Simulation summary

| formula | symmetry | system | expt. | functional | remark | result |
|---|---|---|---|---|---|---|
| Fe2Co2PdPtMnNi | R3m | - | - | r2SCAN meta-GGA | - | net magnetic moment 1.87 μB per atom |
| barium lead hafnium oxide (Ba2PbHfO6) | P4/mmm | - | - | HSE06 hybrid DFT | - | calculated smallest direct gap 2.714 eV |
| FeNi3 intermetallic | I4/mmm | - | - | DFT (PBE) | - | Drude plasma energy (along c) 5.618 eV; resistivity times mean free path, ρλ (mean over directions) 7.819 10⁻¹⁶ Ω m²; resistivity times mean free path, ρλ (in the basal plane) 8.403 10⁻¹⁶ Ω m²; resistivity times mean free path, ρλ (along c) 6.866 10⁻¹⁶ Ω m² |
| TaPt3 | Pm-3m | - | - | r2SCAN meta-GGA | - | formation energy -0.57 eV per atom |
| stannite-type copper manganese tin sulfide | - | uniaxially strained by +1.5% along [100] | - | DFT (PBE) | doubtful | uniaxial stress, positive in tension 0.798 GPa |
| indium aluminum oxide (InAlO3) | C2/m | - | - | DFT-LDA | - | density 5.934 g/cm³; mean distance to the nearest neighbour 1.911 Å; lattice constant a 11.13 Å; lattice constant b 3.027 Å; lattice constant c 6.495 Å; β of the conventional cell 103.9 ° |
| BiTe (bismuth monotelluride) | Fm-3m | (110) plane strained biaxially by +1% | - | TPSS | - | density of states within about 0.2 eV of the Fermi level 0.837 states/eV per atom |
| ordered ZnS0.25Se0.75 | Pm | - | - | DFT (PBEsol) | - | volume 21.6 Å³ per atom |
| Pb3Ti2SnO9 | Pm | - | - | DFT (PBEsol) | doubtful | mean electron effective mass 2.86 electron masses |
| zinc-blende ZnS | F-43m | -1.2% biaxial strain in the (001) plane | unstrained ZnS (F-43m): highest zone-centre phonon = 278 cm⁻¹ (at 16 K, by Raman scattering) | DFT-LDA | without LO-TO splitting | highest zone-center phonon frequency 303 cm⁻¹ |
| ordered Sc0.5In0.5N | Cm | uniaxially strained by -2.4% along [100] | - | PET-OMAD-S (machine-learned potential) | - | volume 11.8 Å³ per atom |
| diamond cubic silicon | Fd-3m | - | a = 5.43 Å (diamond, 300 K), density = 2.32 g/cm³ (diamond, 293 K) | r2SCAN meta-GGA | - | lattice constant a 5.440 Å; density 2.318 g/cm³; mean distance to the nearest neighbour 2.356 Å |
| simple cubic Bi | Pm-3m | - | - | PW91+SOC | - | density of states within about 0.2 eV of the Fermi level 0.602 states/eV per atom; mean Fermi velocity 12.21 10⁵ m/s |
| diamond-cubic germanium | - | - | shear modulus = 54.8 GPa, Young's modulus = 132 GPa, C11 = 128.5 GPa (300 K), C12 = 48.26 GPa (diamond, single crystal, 298 K), C44 = 67 GPa (single crystal, 293 K, ultrasonic), Poisson's ratio = 0.28 | GFN1-xTB (tight binding) | - | shear modulus (Hill average) 33.36 GPa; Young's modulus (Hill average) 86.26 GPa; elastic constant C11 104.5 GPa; elastic constant C12 51.88 GPa; elastic constant C44 39.07 GPa; Poisson's ratio (Hill average) 0.293 |
| MnTe (manganese telluride) | P63/mmc | external pressure of 1 GPa | MnTe (P63/mmc) at ambient pressure: volume = 25.25 Å³/atom (diffraction) | MACE-MPA-0 (machine-learned potential) | - | volume 23.2 Å³ per atom |
| TiW | P4/mmm | - | - | DFT (PBE) | - | volume 16.5 Å³ per atom |
| LaMnCo intermetallic | Imma | - | - | DFT (PBE) | - | lattice constant a 5.400 Å; lattice constant b 5.433 Å; lattice constant c 7.096 Å; density 8.064 g/cm³; mean distance to the nearest neighbour 2.715 Å; shortest distance from La to its first shell of neighbours 2.924 Å |
| Ni2HfTiO6 | R3 | -1.6% biaxial strain in the (0001) plane | - | LDA+U | - | net magnetic moment 0.40 μB per atom |
| niobium germanide (Nb2Ge) | P-3m1 | - | - | DFT (PBE) | - | density of states within about 0.2 eV of the Fermi level 0.571 states/eV per atom; mean Fermi velocity 5.029 10⁵ m/s |
| beta-tridymite silica | P63/mmc | (11-20) plane strained biaxially by -3% | SiO2 (amorphous): electron mass = 0.5 m_e (film, tunnelling effective mass, thermally grown thin oxide, Fowler-Nordheim tunnelling) | PBE+D3(BJ) | - | mean electron effective mass 1.23 electron masses |
| Ti2AgCu3 | P3m1 | - | - | optB86b-vdW | - | volume 14.3 Å³ per atom |
| yttrium scandium nitride (YSc4N5) | Immm | - | - | DFT (PBE) | - | lattice constant a 3.243 Å; lattice constant b 4.612 Å; lattice constant c 16.26 Å; density 4.626 g/cm³; mean distance to the nearest neighbour 2.257 Å |
| ordered AlAs0.5Sb0.5 | P3m1 | - | - | DFT (PBEsol) | - | mean electron effective mass 0.10 electron masses |
| Ag6S2HCl | C2 | - | - | PBE+D4 | - | mean electron effective mass 0.32 electron masses |
| SiC | R3m | at 6 GPa | - | GFN1-xTB (tight binding) | - | density of states within about 0.2 eV of the Fermi level 0.146 states/eV per atom |
| GdRu3 | Pm-3m | - | - | PBEsol+U | - | volume 16.1 Å³ per atom |
| ruthenium germanide (Ru3Ge) | Pm-3m | same cell size and shape as Fe3Ge | - | r2SCAN meta-GGA | - | density of states within about 0.2 eV of the Fermi level 1.299 states/eV per atom; mean Fermi velocity 3.265 10⁵ m/s |
| sodium manganese chloride (Na2MnCl4) | Pbam | - | - | DFT (PBE) | - | hole mass (harmonic mean over directions) 2.761 m_e; largest spin moment on one atom 4.465 μB |
| W2MoGeSi5 | Cm | uniaxially strained by -3% along [010] | - | DFT (PBE) | - | density of states within about 0.2 eV of the Fermi level 0.112 states/eV per atom; energy relative to the unstrained cell 17.48 meV/atom; uniaxial stress, positive in tension -13.61 GPa |
| CrP (chromium phosphide) | Fm-3m | - | - | r2SCAN meta-GGA | doubtful: it includes the strain energy of another functional's geometry | energy relative to the Pnma structure -183.1 meV/atom |
| hafnium vanadium nitride (HfVN2) | P-6m2 | - | - | SevenNet-l3i5 (machine-learned potential) | - | volume 10.3 Å³ per atom |
| Ga2Al2PAs3 | Cm | -1% uniaxial strain along [100] | - | DFT (PBE) | - | calculated smallest direct gap 1.013 eV |